## Co7Sc3B2 (P63/mmc, #194)
r2SCAN results
volume: 12 Å³/atom

## Mg2BaO3 (Immm, #71), N interstitial defect (N_{i})
r²SCAN, against HSE06's band edges results
defect's donor level, below the conduction-band bottom: 3.12 eV
defect's acceptor level, above the valence-band top: 3.12 eV
defect's deepest level, from the nearer band edge: 1.59 eV

## tungstenite (tungsten disulfide) (P63/mmc, #194)
r²SCAN+rVV10 results
barrier to sliding: 2.65 meV/Å²
barrier to sliding, at the harder gap if there are two: 2.65 meV/Å²

## (1 1 2) PtMg2Ge2 surface (C2/m, #12)
r2SCAN results
surface energy: 0.9 J/m2

## Sr8As5I (I-4, #82)
r²SCAN+rVV10 results
electron effective mass: 1.34 m_e

## Ga2Pd (Fm-3m, #225)
r2SCAN results
density: 7.87 g/cm³
energy above competing phases: 20 meV/atom
cohesive energy: 3.70 eV/atom
states at Fermi level: 0.35 per eV per atom

## Ca3In2Cl8 (C2/m)
r²SCAN+rVV10 results
bulk modulus: 19 GPa

## CrTa2B2 (P4/mbm, #127)
PBEsol results
magnetic moment: 0.0 μB/atom

## TiCa16Si7O32 (P1, #1)
r2SCAN results
volume: 12 Å³/atom

## Pd4Si (Cmmm, #65), slab: large
RPBE results
remark: +0.97 eV and +0.44 eV on other faces
adsorption energy of O by RPBE: 1.16 eV

## (0 1 0) Rh2Th5 surface (C2/c, #15)
r2SCAN results
work function: 3.2 eV

## (1 0 3) Sc3AsS2 surface (Immm, #71)
r2SCAN results
remark: on (103), N next to Sc, H to As and Sc
barrier to splitting adsorbed NH3 in r2SCAN: 1.62 eV
barrier to splitting gaseous NH3 in r2SCAN: 0.72 eV
transition-state energy for splitting NH3 in r2SCAN: 0.717 eV

## Li2CdGeO4 (Pmn21)
r²SCAN+rVV10 results
magnetic moment: 0.0 μB/atom

## YSiO (P4/nmm, #129)
r2SCAN results
bulk modulus: 94 GPa

## AlTiAu2 (Fm-3m, #225)
r²SCAN+rVV10 results
remark: with spin-orbit coupling
energy above competing phases: 44 meV/atom

## ZnAg2GeTe4 (I-4, #82)
HSE06 results
calculated least direct gap: 0.90 eV
calculated band gap with spin-orbit coupling: 0.68 eV

## In2Rh3Hf2 (R-3m, #166)
r2SCAN results
bulk modulus: 148 GPa

## Sn6Mn6Sc (P6/mmm, #191)
r2SCAN results
density: 7.41 g/cm³
energy above competing phases: 3 meV/atom
states at Fermi level: 0.54 per eV per atom

## (10-14) trigonal dititanium carbide surface (R-3m, #166)
r2SCAN results
work function: 3.9 eV

## (0 0 1) HfSc5C4 surface (C2/m, #12)
r2SCAN results
surface energy: 1.4 J/m2

## VSc4Zn3Ag8F28 (P-1, #2)
r²SCANh results
remark: the magnetic order is undecided
largest atomic moment: 2.22 μB
magnetisation: 0.06 T

## Cd2Al2O5 (R3m)
r2SCAN results
density: 5.68 g/cm³
energy above competing phases: 247 meV/atom
cohesive energy: 4.76 eV/atom

## α-AlF3 (R-3c)
r²SCAN+rVV10 results
volume: 10 Å³/atom
observed: volume = 10.92 Å³/atom (diffraction)

## Ba2Cd3Bi4 (Cmce)
r2SCAN results
shear modulus: 17 GPa
Young's modulus: 44 GPa

## CaCo2P2 (I4/mmm), no spin
r²SCAN+rVV10 results
volume: 14 Å³/atom

## Bi4Sb3Te (Pm, #6)
r²SCAN+rVV10 results
shear modulus: 15 GPa
Young's modulus: 39 GPa

## CdMgTeSe (R3m, #160)
an optimally tuned hybrid (PBE-based, with a spin-orbit correction) results
calculated excess of the least direct gap over the band gap, by the optimally tuned hybrid: 0.00 eV

## Pd3CoSi8 (Pm-3m, #221)
PBEsol results
formation energy: -0.4 eV/atom

## Cu7Pt4 (P-1, #2)
r2SCAN results
volume: 13 Å³/atom

## TaSc5N6 (C2/m, #12)
PBEsol results
magnetic moment: 0.0 μB/atom

## Ba6Y2Ga4O15 (P2/c), (100) surface
r2SCAN results
remark: perhaps lowered by a distortion
surface energy: 1.0 J/m2

## Sr2Ni (Pnma)
r2SCAN results
remark: the magnetic order is undecided
magnetic moment: 0.0 μB/atom